Calculated properties

According to DFT-LDA, TiNiAl2 [P3m1] has an average DOS within approximately ±0.4 eV of the Fermi level of 0.677 states/eV per atom.
At the DFT-LDA level, Zn2SnPbAs2Sb2 [C2] shows an average DOS within approximately ±0.4 eV of the Fermi level of 0.128 states/eV per atom and a formation energy referenced to the I212121 phases of ZnSnAsSb and ZnPbAsSb of 0.514 meV per atom.
At the mBEEF level, a neutral missing Se atom (VSe) (site 2 of 2) in Sc4BiAsSe2 [P2/m] (32 atoms per supercell) shows an average DOS within approximately ±0.4 eV of the Fermi level of 0.482 states/eV per atom.
According to r2SCAN+D3(BJ), TaW3S3Se5 [P3m1] has an average DOS within approximately ±0.4 eV of the Fermi level of 0.196 states/eV per atom.
At the DFT-LDA level, Sb replacing vanadium (Sb_V) in D022 VPt3 [I4/mmm] (on 1 of 8 sublattice sites) shows an average DOS within approximately ±0.4 eV of the Fermi level of 0.925 states/eV per atom, a spin polarization near the Fermi level of 12.87 %, a M_tot per cell of 2.927 Bohr magnetons and a max. atomic spin moment ms of 0.789 Bohr magnetons.
At the r2SCAN meta-GGA level, Fe replacing Au (FeAu) (next to 9 Au and 3 Sn) in ζ′-Au5Sn (on 1 of 20 sublattice sites) shows an average DOS within approximately ±0.4 eV of the Fermi level of 0.326 states/eV per atom, a spin polarization near the Fermi level of -24.33 %, a M_tot per cell of 3.451 Bohr magnetons and a max. atomic spin moment ms of 3.313 Bohr magnetons.
According to DFT-LDA, a neutral missing Sc atom (VSc) in MgSc2Br6 [C2/m] (27 atoms per supercell) has an average DOS within approximately ±0.4 eV of the Fermi level of 0.447 states/eV per atom.
At the r2SCAN+rVV10+SOC level, the neutral Cu self-interstitial (Cu_i) in CuSbSnS4 [Imma] (28 atoms per supercell) shows an average DOS within approximately ±0.4 eV of the Fermi level of 0.192 states/eV per atom.
At the DFT (PBEsol) level, MgMnRh2 [P4/mmm] shows an average DOS within approximately ±0.4 eV of the Fermi level of 0.651 states/eV per atom and a max. atomic spin moment ms of 3.388 Bohr magnetons.
At the HSEsol level, a neutral Zr vacancy (site 3 of 4) in HfZr4NbN6 [P3m1] (36-atom cell) shows an average DOS within approximately ±0.4 eV of the Fermi level of 0.225 states/eV per atom.
According to WC, Au replacing Co (AuCo) in CaCoSi [P4/nmm] (on 1 of 8 sublattice sites) has an average DOS within approximately ±0.4 eV of the Fermi level of 0.645 states/eV per atom.
At the r2SCAN+SOC level, La replacing Ca (LaCa) in Sr2Ca6Ir [Fm-3m] (on 1 of 24 sublattice sites) shows an average DOS within approximately ±0.4 eV of the Fermi level of 0.889 states/eV per atom.
According to optPBE-vdW, AlB2-type magnesium diboride [P6/mmm] has an average DOS within approximately ±0.4 eV of the Fermi level of 0.230 states/eV per atom.
According to WC, Ta5B2Si [Fmmm] has an average DOS within approximately ±0.4 eV of the Fermi level of 0.345 states/eV per atom.
At the DFT (PBEsol) level, hcp nickel [P6_3/mmc] shows an average DOS within approximately ±0.4 eV of the Fermi level of 1.622 states/eV per atom, a spin polarization near the Fermi level of -71.66 % and a max. atomic spin moment ms of 0.673 Bohr magnetons. Experiment gives Ni (Fm-3m) an ordered moment of 0.62 μB (for Ni, neutron scattering).
At the r2SCAN meta-GGA level, a neutral missing Ag atom (VAg) (site 5 of 5) in Ag12Zn3Al [P4/mmm] (32 atoms per supercell) shows an average DOS within approximately ±0.4 eV of the Fermi level of 0.285 states/eV per atom.
At the DFT-LDA level, Pb replacing Al (PbAl) (next to 1 Al and 11 Cu) in Cu8Al3 [C2/m] (x_Pb = 11.1%) shows an average DOS within approximately ±0.4 eV of the Fermi level of 0.259 states/eV per atom.
At the r2SCAN+SOC level, a neutral missing In atom (VIn) (site 4 of 5) in In5Ga2As2Sb5 [R3m] (42 atoms per supercell) shows an average DOS within approximately ±0.4 eV of the Fermi level of 0.195 states/eV per atom.
At the rVV10 level, a neutral Sn-on-Hf antisite (SnHf) (next to 5 Se and 1 Te) in Hf2SnSe5Te [Cm] (27 atoms per supercell) shows an average DOS within approximately ±0.4 eV of the Fermi level of 0.304 states/eV per atom.
According to HSE06 hybrid DFT, Sr7Ca3 [P-1] has an average DOS within approximately ±0.4 eV of the Fermi level of 0.976 states/eV per atom.
At the AM05 level, a neutral Sn-on-Au antisite (SnAu) in AuSnSb [P3m1] (27 atoms per supercell) shows an average DOS within approximately ±0.4 eV of the Fermi level of 0.509 states/eV per atom.
At the r2SCAN meta-GGA level, the (100) surface of CuCN2 [Cmcm] (5.9 Å film) (remark: doubtful: the cells may differ in a second way, such as a distortion that only some of them made, so their differences needn't come from the stated change) shows an average DOS within approximately ±0.4 eV of the Fermi level of 0.234 states/eV per atom.
According to DFT (PBEsol), Fe3NiSi4 [R3] has an average DOS within approximately ±0.4 eV of the Fermi level of 0.613 states/eV per atom, a spin polarization near the Fermi level of -34.25 % and a max. atomic spin moment ms of 0.652 Bohr magnetons.
At the rVV10 level, Zn replacing Ta (ZnTa) in tantalum(IV) sulfide [R-3m] (x_Zn = 25%) shows an average DOS within approximately ±0.4 eV of the Fermi level of 0.601 states/eV per atom.